stannite AZTS / PET-OMat-S (machine-learned potential) / volume 24 Å³/atom
La6C2BiSb [No. 225] / HSE06 hybrid DFT / volume 28 Å³/atom
ZrIr6Al [No. 123] / HSE06 hybrid DFT / volume 15 Å³/atom
CoPd2 [No. 71], +2.25% (001) biaxial strain / MEAM (force field) / volume 14 Å³/atom
Sc2Pt2Al [No. 71] / HSE06 hybrid DFT / volume 18 Å³/atom
Gd3AlP3 [Cmce] / PBE+U / volume 22 Å³/atom
BTe3O3F15 [No. 176] / HSE06+D3 / volume 15 Å³/atom; vs experiment: volume = 15.40 Å³/atom (diffraction)
CaZn [Pnma] / HSE06 hybrid DFT / volume 28 Å³/atom
NbVF6 [No. 225] / r2SCAN meta-GGA (remark: not the ground state) / volume 16 Å³/atom
Mn2NiZn3 [P4/mmm] / MACE-MPA-0 (machine-learned potential) / volume 13 Å³/atom
AsSe2 [No. 12], P = 2 GPa / PET-MAD-S 1.6+D3(BJ) (machine-learned potential) / volume 23 Å³/atom
WPd3Cu2 [No. 123], -1% (001) biaxial strain / r2SCAN meta-GGA / volume 14 Å³/atom
ordered Mg0.2Zn0.8S0.2Te0.8 [No. 119] / vdW-DF3-opt1 / volume 27 Å³/atom
Ga3B5N6Sb2 [No. 6], P = 7.5 GPa / r2SCAN meta-GGA / volume 12 Å³/atom
LuHgPb [No. 194] / r2SCAN meta-GGA (remark: doubtful: the cell's symmetry or starting geometry may have kept it from a lower structure) / volume 25 Å³/atom
YIr2Si2 [P4/nmm], +1.2% uniaxial strain along [001] / r2SCAN meta-GGA / volume 17 Å³/atom; vs experiment: unstrained YIr2Si2 (P4/nmm): volume = 16.12 Å³/atom (293 K, diffraction)